TaC (I4/mmm) by LAK → density of states within about 0.4 eV of the Fermi level 0.289 states/eV per atom
GaAlPSb (11-20) (P3m1), 4.1 Å slab by DFT-r2SCAN (remark: doubtful: it includes the strain energy of another functional's geometry) → surface energy 0.46 J/m2
HfZrO4 (Pmmn), (100) surface, 3.6 Å film by HSE06@PBE → theoretical band gap 5.50 eV
Cs2PbSnIBr5 (Pmmm) by SevenNet-l3i5 (machine-learned potential) → energy of formation -1.31 eV/atom
GaScO3 (P3m1), free-standing 2D crystal, 1-layer by DFT (LDA) (remark: doubtful) → ionization energy 6.29 eV
GaAlS3 (P-1), neutral S_i, calculated in a cell of 30 atoms by DFT-PBE → theoretical widest gap near the Fermi level 0.866 eV, theoretical gap between filled and empty levels 0.866 eV
Pt2Rh (0001) (P-3m1), 13.6 Å slab by DFT-PBE → mean distance to the nearest neighbour 2.740 Å, distance between the film's outermost nuclei 11.24 Å, shortest distance between two atoms 2.730 Å
ordered In0.5Ga0.5Se (R3m) by DFT (LDA) (remark: doubtful: it includes the strain energy of another functional's geometry) → energy of formation -0.47 eV/atom
Ni3Sn4 (C2/m), (110) surface, 11.4 Å film by DFT-r2SCAN → density of states within about 0.2 eV of the Fermi level 0.581 states/eV per atom
In2GaSe3 (Cm) by PBE+D3(BJ) → volume 27.6 Å³/atom
Y4Ti3NiO12 (P-1) by SevenNet-0 (machine-learned potential) (remark: not the ground state) → transverse speed of sound in a polycrystal 3.299 km/s, elastic Debye temperature 486.5 K
Ge2SbAlTe5 (P3m1), neutral Te_Al, calculated in a cell of 36 atoms by DFT-HSE06 (remark: doubtful: the step to a band edge, which was taken from another method's bands, may not hold here) → theoretical gap between filled and empty levels 0.000 eV
Sn4S3Se4Te (P3m1), As_S (site 2 of 3), dopant: As, 11.1% by r²SCAN+rVV10 → density of states within about 0.4 eV of the Fermi level 0.245 states/eV per atom
TiNbSi4 (F222) by SevenNet-0 (machine-learned potential) → bulk modulus 152 GPa
MgO (110) (Fm-3m), 10.4 Å slab by DFT-PBEsol → ionization energy 4.67 eV; vs measured: MgO (Fm-3m): ionisation energy = 6.7 eV (MIES)
SiO2 (I-4) by MACE-MPA-0 (machine-learned potential) (remark: doubtful) → volume 16.6 Å³/atom; vs measured: SiO2 (P3221): volume = 12.57 Å³/atom (diffraction)
InGa2AlP4 (Pm) by DFT-PBEsol → mean distance from P to its 4 nearest neighbours 2.407 Å
Sc3Ga5BAl3N12 (P31m) by DFT-r2SCAN → energy of formation -1.11 eV/atom
Pb4SnSe4Te (11-20) (R3m), 8.7 Å slab by PW91 (remark: doubtful: it includes the strain energy of another functional's geometry) → surface energy 0.25 J/m2
NbCo2 (Fd-3m), neutral Nb vacancy, 24-atom cell by DFT-PBEsol → mean outward shift of the defect site's first shell of neighbours -0.053 Å, largest shift of a host atom 0.307 Å
InScGaN3 (Cm) by MACE-MPA-0 (machine-learned potential) → bulk modulus 119 GPa
NbMoCr2N2 (P4mm) by PET-OMat-S (machine-learned potential) → volume 11.0 Å³/atom
TaNbO5 (Pm), neutral Va_O (site 5 of 5), calculated in a cell of 28 atoms by vdW-DF-C09 (remark: doubtful: the moment doesn't fit the electron count, so bands are partly filled on this k-mesh) → net spin moment of the cell 1.258 μB, largest spin moment on one atom 0.537 μB
ordered GaSe0.5S0.5, neutral S_Se in a sheet, calculated in a cell of 36 atoms by DFT-r2SCAN → height between the outermost atoms 4.701 Å, mean outward shift of the defect site's first shell of neighbours -0.028 Å, largest shift of a host atom 0.040 Å